[r2SCAN] NaRhS2 (space group R-3m): E_f = -0.93 eV atom⁻¹
[r²SCAN+rVV10] NaBiTe2 (space group Fd-3m): mean atomic volume = 32.1 Å³/atom
[r2SCAN] TiTa2AlB4 (space group P63/mmc): D_calc = 9.12 g/cc, E_hull (compound itself excluded from the hull) = 52 meV per atom, atomization energy per atom = 6.94 eV atom⁻¹, density of states at the Fermi level = 0.23 per eV per atom
[r2SCAN] Sc2B3C (space group Pmma), (211) surface: electron work function = 3.78 eV
[r2SCAN] RaNi2P4(110) slab (space group Immm), treated as non-magnetic: surface energy per unit area = 0.63 J/m^2
[r²SCAN+U] CuBe4AlO6 (space group P63/mmc), (11-23) surface (remark: may be polar): surface energy per unit area = 1.98 J/m^2
[r2SCAN] TiRu2OsAl2 (space group Cmmm): E_f = -0.73 eV atom⁻¹
[r2SCAN] PtSi2 (space group Fm-3m), element: Pt: E_surf for the lowest-energy termination of the most easily formed face = 0.83 J/m^2, electron work function for the energetically most favorable surface orientation and termination = 4.47 eV, Pt fraction of the lowest-energy surface in top view = 31 %
[r2SCAN] KIr2Ge2 (space group I4/mmm): D_calc = 9.55 g/cc, E_hull (compound itself excluded from the hull) = 4 meV per atom, atomization energy per atom = 4.93 eV atom⁻¹, density of states at the Fermi level = 0.40 per eV per atom
[r²SCAN+rVV10] BiAsO4 (space group I41/a): mean atomic volume = 12.5 Å³/atom [experiment: volume = 12.58 Å³/atom (diffraction)]
[r²SCAN+rVV10] lutetium oxyselenide (Lu2O2Se) (space group P63/mmc): incompressibility = 133 GPa
[r2SCAN] TmRu(211) slab (space group Pm-3m): surface energy per unit area = 1.96 J/m^2
[r²SCAN+rVV10] K2Na4Ba3O6 (space group P-3m1): mean atomic volume = 18.1 Å³/atom
[r2SCAN] CaCu5V2O12 (space group C2), neutral Va_{O} defect, O-rich conditions: defect formation enthalpy ΔH_f = 0.93 eV
[BEEF-vdW] ScMg3 (space group I-43m), H_{i} defect (remark: in a cell of 16 atoms): binding energy for single-H insertion = 0.85 eV, excess volume of the cell with one added H atom over the pristine cell = 1.6 Å³
[r²SCANh] Ga2Ge2O7 (space group C2/m): net magnetization = 0.00 μB/atom
[r2SCAN] thallium gallium diselenide (TlGaSe2) (space group I4/mcm): E_f = -0.14 eV atom⁻¹
[r2SCAN] CaPbBi2Te5 (space group P3m1), (11-20) surface: surface energy per unit area = 0.25 J/m^2
[r2SCAN] InGaO3 (space group R3c): calculated VBM–CBM gap = 2.44 eV [experiment: InGaO3 (β-Ga2O3 type, C2/m): band gap = 3.3 eV (approximate)]
[r²SCAN+rVV10] Be2SiS4 (space group I-4): D_calc = 2.47 g/cc, E_hull (compound itself excluded from the hull) = 44 meV per atom, atomization energy per atom = 4.54 eV atom⁻¹
[r2SCAN] Pb15Zr16O45(TeO3) (space group P1): rigidity modulus = 53 GPa, E-modulus = 133 GPa
[r2SCAN] Ca3Pd15Ag2(601) slab (space group Cmmm): electron work function = 4.10 eV
[r2SCAN] Sc3Fe5Co(11-22) slab (space group P-3m1): surface energy per unit area = 2.21 J/m^2
[r2SCAN] Ni2BiTe (space group P4mm): calculated VBM–CBM gap = 0.00 eV